CsCl-type AlPt(1 1 0) surface, 8.7 Å thick film by DFT (PBEsol) => electron work function 4.79 eV
BaNi$_{2}$P$_{2}$(1 0 1) surface in I4/mmm, No. 139, 3.8 Å thick film by SevenNet-0 (machine-learned potential) => surface energy γ 0.72 J m-2
MoSTe, atomically thin sheet by rSCAN (remark: doubtful) => ionisation energy 4.57 eV
Li$_{4}$Ag$_{2}$InBi in R3m, No. 160, neutral antisite Bi on the Li sublattice (Bi$_{Li}$) (site 4 of 4), 32-atom supercell, elemental reference states by r2SCAN meta-GGA (remark: doubtful: it includes the strain energy of another functional's geometry) => E$_{form}$ 1.57 eV
Si3Ge3N8 in Pm by DFT (PBE) => lattice constant a 7.871 angstrom, cell parameter along the b axis 3.017 angstrom, c-axis lattice parameter 7.902 angstrom
TiTaRe$_{2}$(1 1 0) surface in Fm$\bar{3}$m, No. 225, 6.7 Å thick film by DFT (PBE) => average nearest-neighbor distance 2.690 angstrom, distance between the top and bottom atomic planes of the slab 4.489 angstrom, closest atom–atom distance 2.665 angstrom
ordered Sc$_{0.8}$In$_{0.2}$N(0 0 1) surface in I4/m, No. 87, 6.8 Å thick film by r2SCAN+rVV10 => EA 2.54 eV
ordered InAs$_{0.75}$Sb$_{0.25}$(11$\bar{2}$0) surface in P3m1, No. 156, 11.1 Å thick film by DFT (PBE) => average nearest-neighbor distance 2.683 angstrom, distance between the top and bottom atomic planes of the slab 9.907 angstrom, closest atom–atom distance 2.621 angstrom
AlN (aluminium nitride) in Fm$\bar{3}$m, No. 225 by r2SCAN meta-GGA => atomic volume 8.2 Å³/atom; vs experimental value: AlN (P63mc): volume 10.43 Å³/atom (diffraction)
Al$_{2}$B$_{3}$N$_{5}$(1 0 0) surface in C2, No. 5, 12.5 Å thick film by HSE06@PBE => ionisation energy 6.53 eV
BaSrHf2O6 in Cmmm by DFT (PBEsol) => calculated band-gap energy 3.49 eV
ordered Hf$_{0.5}$Ti$_{0.5}$O$_{2}$(0 0 1) surface in C2/m, No. 12, 14.5 Å thick film by PBE+U (remark: doubtful: it includes the strain energy of another functional's geometry) => surface energy γ 0.89 J m-2
2H-MoS2 in P63/mmc by DFT-LDA => calculated maximum gap around the Fermi energy 0.689 eV, calculated ε(lowest unoccupied) − ε(highest occupied) 0.689 eV
ordered Ga$_{0.6}$Al$_{0.4}$P in Cm, No. 8, neutral antisite Al on the Ga sublattice (Al$_{Ga}$) (site 1 of 3), 30-atom supercell, elemental reference states by DFT (PBEsol) => E$_{form}$ -0.33 eV
RbNiCl3 in P63/mmc by HSE06 hybrid DFT => calculated band-gap energy 4.01 eV
Al (aluminium), (1 1 1) surface plane, 14.0 Å thick film by r2SCAN meta-GGA => electron work function 4.05 eV; vs experimental value: work function 4.25 eV (single crystal, (111) face, clean surface)